Simulation summary

Crystal, Symmetry, Theory, Remark, Enthalpy of formation [eV per atom], experiment
orthorhombic CaZnO2, "Cmcm, No. 63", r2SCAN, -, -2.4, -
α-PbO2-type calcium chloride, -, PBEsol, -, -2.4, CaCl2 (Pnnm): formation enthalpy = -190 kcal/mol
SnGe3S2Se2, R3m, PET-OMat-S (machine-learned potential), -, -0.3, -
monoclinic CuBSe2, "C2/m, No. 12", optB88-vdW, doubtful: it includes the strain energy of another functional's geometry, -0.1, -
trigonal VSi2C3, "P3m1, No. 156", RPA@PBEsol, doubtful: it includes the strain energy of another functional's geometry, 0.0, -
trigonal Ga2Al2N3P, "P3m1, No. 156", r2SCAN, -, -0.8, -
orthorhombic platinum silicide, "Pnma, No. 62", PET-OMAD-S (machine-learned potential), -, -0.7, formation enthalpy = -120 kJ/mol (298.15 K)
trigonal strontium zinc oxide, "P3121, No. 152", r2SCAN+D3(BJ), -, -2.3, -
monoclinic Ta3TiC2, "Pm, No. 6", PET-OMAD-S (machine-learned potential), -, -0.7, -
hexagonal TaNbTe2, "P-62m, No. 189", r2SCAN, -, 0.0, -
monoclinic SnGeSTe, "Pm, No. 6", rev-vdW-DF2, -, -0.3, -
monoclinic Hg3NI3, "Pm, No. 6", PBEsol, -, 0.0, -
monoclinic Hg3Zn3Se4Te2, "Cm, No. 8", PET-OMat-S (machine-learned potential), -, -0.4, -
rhombohedral Sr2AuP, "R-3m, No. 166", HSE06, -, -0.9, -
tetragonal CaPtN, "P42/mmc, No. 131", r2SCAN+rVV10, -, -0.8, -
tetragonal Ti2Nb2CN3, "P4mm, No. 99", HSE06, -, -1.3, -